## TiP-type ZrAs (P6_3/mmc)
WC results
calculated band gap: 0.00 eV
experiment: band gap 0 eV (metallic, no gap)

## Pd3 Sn1 (Pm-3m), fixed Ni3Sn cell
WC results
calculated band gap: 0.00 eV

## Ge1 Hf2 (I4/mcm), ε_biax = +0.75% in the (001) plane
PW91 results
calculated band gap: 0.00 eV
experiment: unstrained Ge1 Hf2 (I4/mcm): band gap 0 eV (metallic, no gap)

## wurtzite ZnS (P6_3mc), ε_biax = +1.6% in the (0001) plane
r2SCAN results
calculated band gap: 2.74 eV
experiment: unstrained ZnS (2H, P63mc): band gap 3.91 eV (2 K, gap at Gamma)

## cubic K3Bi (Fm-3m), fixed K3Sb cell
HSE06@PBE results
calculated band gap: 0.91 eV

## alpha-AlF3
PBE+D3(BJ) results
calculated band gap: 7.80 eV
experiment: band gap 11.0 eV (approximate value)

## C1 Hf1 N1 Nb1 (P4/mmm)
r2SCAN results
calculated band gap: 0.00 eV

## ZnSiN2 (P3m1), at 3 GPa
LDA (VWN) results
calculated band gap: 0.93 eV

## rocksalt CaSe
GW (G₀W₀@LDA) results
calculated band gap: 3.35 eV
experiment: band gap 3.85 eV (NaCl type, single crystal, 2 K, indirect, X conduction band to Γ valence band)

## Be1 S3 Zn2 (P3m1), ε_biax = +3% in the (10-10) plane
GLLB-SC results
calculated band gap: 4.05 eV

## C1 Zr1 (Fm-3m), fixed TaC cell
r2SCAN results
calculated band gap: 0.00 eV

## Al2 Ca1 Ga2 (P-3m1)
AM05 results
calculated band gap: 0.00 eV

## B3 ZnO, uniaxial [110] strain of +2.4%
HSE06@PBE results
calculated band gap: 2.39 eV
experiment: unstrained ZnO (zinc blende, F-43m): band gap 3.27 eV

## CuAu-ordered InGaSb2 (P-4m2)
LDA (VWN) results
calculated band gap: 0.00 eV
experiment: Ga0.5In0.5Sb (alloy, F-43m): band gap 0.43 eV

## C1 Si7 (I-42m)
GFN1-xTB (tight binding) results
calculated band gap: 0.57 eV

## φ-AgIn2 (I4/mcm), +1% biaxial strain in the (001) plane
PBEsol results
calculated band gap: 0.00 eV
experiment: unstrained AgIn2 (C16, I4/mcm): band gap 0 eV (a metal, no gap)

## CuAu-ordered GaAlAs2 (P-4m2), +2.4% biaxial strain in the (110) plane
RPBE results
calculated band gap: 0.53 eV

## S1 Sn1 (P4_2/mmc), fixed PtS cell
r2SCAN results
calculated band gap: 0.00 eV
experiment: unstrained S1 Sn1 (orthorhombic, Pnma): band gap 1.08 eV

## wurtzite InN (P63mc), +1.5% biaxial strain in the (0001) plane
PBEsol results
remark: doubtful: the gap is so narrow that the bands may be crossed or inverted
calculated band gap: 0.02 eV
experiment: unstrained InN (P63mc): band gap 0.7 eV (300 K, direct)

## In1 N3 Sc2 (P-3m1)
GW (G₀W₀@PBE) results
calculated band gap: 2.04 eV

## Co2 Rh1 Ta1 (P4/mmm)
WC results
calculated band gap: 0.00 eV

## InGa2AlAs4 (P-4m2), on the lattice of InGa2AlP4
PBE+D4 results
calculated band gap: 1.05 eV

## K1 Sb1 Zn1 (P-6m2), ε_biax = +1.5% in the (0001) plane
PBE0 results
calculated band gap: 1.84 eV

## C2 Hf1 Ta1 (P-3m1)
LDA results
calculated band gap: 0.00 eV